Simulation summary

## trigonal caesium oxide (P-3m1)
HSE06 hybrid DFT results
theoretical least direct gap: 2.78 eV
experiment: Cs2O (R-3m): smallest direct gap = 2.2 eV (powder, 4.2 K, optical absorption)

## cubic NaBa4B3P6 (Im-3m)
r2SCAN meta-GGA results
density: 3.24 g/cm³
energy above competing phases: 96 meV/atom
cohesive energy: 4.25 eV/atom

## orthorhombic Mg3InSb3 (C2221)
r2SCAN meta-GGA results
density: 4.20 g/cm³
energy above competing phases: 60 meV/atom
cohesive energy: 2.55 eV/atom

## rhombohedral CaTl5O2 (R-3m)
r2SCAN meta-GGA results
density: 9.53 g/cm³
energy above competing phases: 37 meV/atom
cohesive energy: 3.30 eV/atom
states at Fermi level: 0.28 per eV per atom

## delafossite copper scandium oxide (R-3m), temperature: 300
Boltzmann equation in r2SCAN results
mean lattice thermal conductivity at 300 K by the Boltzmann equation in r2SCAN: 22.90 W/(m K)

## monoclinic TlBi(IO3)4 (Cc)
r2SCAN+rVV10 results
lowest optical vibration at Γ: 29 cm⁻¹
highest vibration at Γ, with the longitudinal shift: 809 cm⁻¹
least principal static permittivity: 21.01

## trigonal Li3LaBi2 (P-3m1)
HSE06 hybrid DFT results
theoretical band gap: 0.34 eV

## orthorhombic RaHgTeS (Cmc21)
vdW-DF-cx results
volume: 33.4 Å³/atom